{"compound": "Ni3SiO5", "space_group": "No. 166", "method": "r²SCAN+U", "remark": "the magnetic order is undecided", "magnetic moment per atom [μB/atom]": 0.1}
{"compound": "CoPd5Pb4Se2S2", "space_group": "No. 2", "method": "r2SCAN meta-GGA", "magnetic moment per atom [μB/atom]": 0.0}
{"compound": "Ta3B", "space_group": "No. 47", "method": "r2SCAN meta-GGA", "enthalpy of formation [eV/atom]": -0.4}
{"compound": "La2CuAlO6", "space_group": "R32", "method": "HSE06 hybrid DFT", "calculated VBM–CBM gap [eV]": 2.4}
{"compound": "TbTiVN4", "space_group": "No. 62", "method": "r2SCAN meta-GGA", "enthalpy of formation [eV/atom]": -1.4}
{"compound": "MnNH·NH3", "space_group": "P21/c", "method": "derived from the RPA on the spins' coupling (on r²SCAN+U's orbitals)", "RPA stabilization energy of the lowest antiferro- or ferrimagnetic order over FM [meV per magnetic atom]": 737}
{"compound": "BaZn3O4", "space_group": "Pmc21", "method": "r2SCAN meta-GGA", "magnetic moment per atom [μB/atom]": 0.0}
{"compound": "NiHf(BO3)2", "space_group": "No. 148", "method": "r²SCAN+U", "bulk elastic modulus [GPa]": 174}
{"compound": "LiV2O5", "space_group": "Pnma", "method": "r²SCAN+U", "enthalpy of formation [eV/atom]": -2.4}
{"compound": "Ba8Sc2Cr4Hf5V2As2O20", "space_group": "P4/mmm", "system": "double counting: following, bands: pbesol, kelvin: 600", "method": "PBEsol+DMFT at 600 K, paramagnetic", "DMFT gap in the paramagnetic phase [eV]": 0.0, "ratio of the DMFT effective mass to the band mass": 2.20, "coefficient of the T-linear electronic heat capacity per formula unit in DMFT [mJ/(mol K²)]": 130.3, "largest long-time local moment (z component, paramagnetic DMFT) [Bohr magnetons]": 1.19, "largest single-axis instantaneous local moment from dynamical mean-field theory [Bohr magnetons]": 2.34}
{"compound": "Ba8V7O22", "space_group": "No. 12", "method": "r²SCAN+U", "volume per atom [Å³ per atom]": 15, "experiment": "Ba8V7O22 (R-3m): volume = 14.90 Å³/atom (diffraction)"}
{"compound": "LiFeP2O7", "space_group": "No. 4", "method": "r²SCAN+U", "bulk elastic modulus [GPa]": 67}
{"compound": "BeZnGe2Sb4", "space_group": "I-42m", "method": "r2SCAN meta-GGA", "magnetic moment per atom [μB/atom]": 0.0}
{"compound": "triclinic WO3", "space_group": "No. 2", "method": "r2SCAN meta-GGA", "volume per atom [Å³ per atom]": 13, "experiment": "volume = 13.19 Å³/atom (diffraction)"}
{"compound": "YSc2O4", "space_group": "Pmc21", "system": "no spin", "method": "r2SCAN meta-GGA", "calculated VBM–CBM gap [eV]": 0.0}
{"compound": "Co4Pd", "space_group": "No. 87", "method": "r²SCAN+rVV10", "volume per atom [Å³ per atom]": 12}
{"compound": "CuHfTaTe5", "space_group": "No. 2", "method": "r²SCAN+rVV10", "enthalpy of formation [eV/atom]": -0.5}
{"compound": "MgCdZnO3", "space_group": "No. 129", "method": "r2SCAN meta-GGA", "calculated VBM–CBM gap [eV]": 1.1}
{"compound": "Y3AlSb4", "space_group": "No. 65", "method": "r²SCAN+rVV10", "calculated VBM–CBM gap [eV]": 0.0}
{"compound": "CuMoTe2S6", "space_group": "P21/m", "method": "r²SCAN+rVV10", "density [g/cm³]": 4.87, "signed distance to the hull of all other phases (positive above) [meV per atom]": 241, "E_coh [eV/atom]": 3.48, "N(E_F) [per eV per atom]": 0.40}
{"compound": "Au5SbS4", "space_group": "No. 36", "method": "r²SCAN+rVV10", "density [g/cm³]": 9.46, "signed distance to the hull of all other phases (positive above) [meV per atom]": 155, "E_coh [eV/atom]": 3.39, "N(E_F) [per eV per atom]": 0.04}
{"compound": "K2NiF4-type Ca2GeO4 (101) surface", "method": "r2SCAN meta-GGA", "surface energy σ [J/m^2]": 1.2}
{"compound": "Ru35BeO2", "space_group": "No. 156", "method": "r2SCAN meta-GGA", "bulk elastic modulus [GPa]": 328}
{"compound": "NiAs-type MnAs", "method": "r2SCAN meta-GGA", "bulk elastic modulus [GPa]": 69, "experiment": "bulk modulus = 28.8 GPa (single crystal, Reuss value from compliances measured by Dörfler and Bärner)"}
{"compound": "Lu2Ta5V3Fe20", "space_group": "No. 119", "method": "r2SCAN meta-GGA", "volume per atom [Å³ per atom]": 14}
{"compound": "Sc3TiMnP5", "space_group": "No. 187", "method": "r²SCAN+rVV10", "volume per atom [Å³ per atom]": 17}
{"compound": "Zr3B2P8O24F10", "space_group": "No. 2", "method": "r²SCAN+rVV10", "shear modulus G [GPa]": 20, "E-modulus [GPa]": 46}
{"compound": "CoAu2Te5", "space_group": "No. 15", "method": "r²SCAN+rVV10", "density [g/cm³]": 8.70, "signed distance to the hull of all other phases (positive above) [meV per atom]": 24, "E_coh [eV/atom]": 3.24, "N(E_F) [per eV per atom]": 0.26}
{"compound": "BaBiCuF7", "space_group": "P1", "method": "r2SCAN meta-GGA", "calculated VBM–CBM gap [eV]": 1.3}
{"compound": "SrCu3SbO5", "space_group": "No. 12", "method": "r2SCAN meta-GGA", "magnetic moment per atom [μB/atom]": 0.0}
{"compound": "NiMnS2", "space_group": "I-42d", "method": "r²SCAN+rVV10", "magnetic moment per atom [μB/atom]": 0.8}
{"compound": "Ti4Cr2InGe", "space_group": "No. 115", "method": "r2SCAN meta-GGA", "calculated VBM–CBM gap [eV]": 0.0}